Calculated properties

Crystal & Space group & Case & Theory & Average volume per atom [Å^3/atom] & measured \\
\hline
K2ScTlI6 & R3 & - & r2SCAN & 45.3 & - \\
Sn3Ge4C & P3m1 & under 3 GPa & HISS & 22.6 & - \\
MgBe2SeS2 & Cc & uniaxially strained by +1.2% along [001] & CHGNet 0.3.0+D3(BJ) (machine-learned potential) & 17.2 & - \\
VWGe2Si2 & P4mm & - & revTPSS & 13.7 & - \\
ordered In0.5Ga0.5Sb & Pmn21 & - & PBEsol & 31.5 & - \\
intermetallic MnCu4In & F-43m & - & PET-OMat-S (machine-learned potential) & 14.1 & - \\
scheelite-type lutetium orthovanadate & I41/a & (110) biaxial strain, ε = +0.5% & r2SCAN & 11.4 & unstrained LuVO4 (I41/amd): volume = 12.80 Å³/atom (298 K, diffraction) \\
MgHfAu2 & Fm-3m & - & optB88-vdW & 18.6 & - \\
Fr6Se2IBr & P-6m2 & -2% biaxial strain in the (0001) plane & r2SCAN & 58.0 & - \\
intermetallic Al2Co3RhNi2 & Fmmm & - & N12 & 11.5 & - \\
ZrAl3-type Pd3In & - & (100) biaxial strain, ε = -2% & PET-MAD-S 1.6 (machine-learned potential) & 15.7 & - \\
Mg3TiRh4 & P4/mmm & - & AM05 & 14.4 & - \\
MgCd2S3 & I-4m2 & - & TM & 24.2 & - \\
intermetallic MoW2Rh5 & Amm2 & - & HISS+SOC & 14.0 & - \\
Rb2LaBiTeS3 & Pm & - & PBEsol & 31.4 & - \\
bismuth oxysulfide & Pnnm & - & PBEsol & 17.4 & - \\
lithium niobium osmium silicide LiNbOsSi & F-43m & - & r2SCAN & 13.8 & - \\
CuInGe2O6 & R3 & - & HISS & 9.8 & - \\
strontium iridium platinum germanide Sr2IrPtGe6 & Amm2 & - & r2SCAN & 20.4 & - \\
ordered BeCdSe1.5Te0.5 & Pm & - & PBEsol & 23.5 & - \\
intermetallic TiRuPdGa & I-4m2 & - & rSCAN & 14.3 & - \\
Mg2Cd3Te5 & R-3m & - & SevenNet-l3i5 (machine-learned potential) & 28.1 & - \\
copper mercury gallium telluride CuHg2GaTe4 & I-4 & - & PET-OMat-S (machine-learned potential) & 32.2 & - \\
Zn2SnSiAs4 & I-4 & - & PET-MAD-S 1.6 (machine-learned potential) & 23.3 & - \\